Simulation summary

| Compound | Space group | Case | Method | Remark | Result | experiment |
|---|---|---|---|---|---|---|
| PbMgS₂ | P3m1 | - | PBEsol | - | effective mass of electrons 0.47 m_e | - |
| SbGaN₂ | P4̄m2 | - | PBE | - | volume per atom 15.1 Å³ per atom | - |
| elemental silicon | C2/m | - | r2SCAN | - | polycrystalline shear wave velocity 5.151 km s⁻¹; Debye temperature derived from elastic moduli 615.2 K | Si (3-layer polytype, Fd-3m): Debye temperature 625 K (calorimetric, fitted where Cm = half of 3R); Si (diamond, Fd-3m): transverse speed of sound 5845 m/s, or 5.845 km/s (298 K) |
| HfTiC2 | Pmmn | +2.25% biaxial strain in the (010) plane | SevenNet-l3i5 (machine-learned potential) | - | volume per atom 11.9 Å³ per atom | - |
| SC16 gallium monoarsenide | - | (111)-plane biaxial strain: +3% | LDA | - | volume per atom 21.3 Å³ per atom | unstrained GaAs (F-43m): volume 22.59 Å³/atom (diffraction) |
| In₂PAs | P4̄m2 | - | PET-OMat-S (machine-learned potential) | - | ΔH_f -0.23 eV per atom | - |
| nickel disilicide | Fm3̄m | uniaxially strained by -2% along [001] | r2SCAN | - | electronic DOS in a window of about ±0.2 eV centered on the Fermi energy 0.269 states/eV per atom; average Fermi velocity 6.603 10⁵ m/s; elastic strain energy 1.558 meV/atom; tension-positive uniaxial stress -2.040 GPa | - |
| SnSi6C7 | R3m | at 4 GPa | PBE | - | volume per atom 11.1 Å³ per atom | - |
| CaCNBi | R3m | - | revPBE | doubtful: it relaxed to a cell whose proportions differ from the given one's by over 8% | volume per atom 32.4 Å³ per atom | - |
| Au₃Cu₃Sn₂ | Amm2 | - | PBEsol | - | ΔH_f -0.03 eV per atom | - |
| TiCoCuPt | P4mm | - | PET-OMat-S (machine-learned potential) | - | volume per atom 13.5 Å³ per atom | - |
| AlSb | F-43m | - | TPSS | - | Poisson's ratio from the Hill-averaged bulk and shear moduli 0.260; Vickers hardness H_V from an empirical formula 4.462 GPa; polycrystalline P-wave velocity 4.698 km s⁻¹; polycrystalline shear wave velocity 2.675 km s⁻¹; Debye temperature derived from elastic moduli 285.2 K | Poisson's ratio 0.268 (isotropic average of measured elastic constants), Knoop hardness 400 kgf/mm², longitudinal speed of sound 4.91 km/s, transverse speed of sound 2.84 km/s, Debye temperature 292 K (zincblende, 300 K) |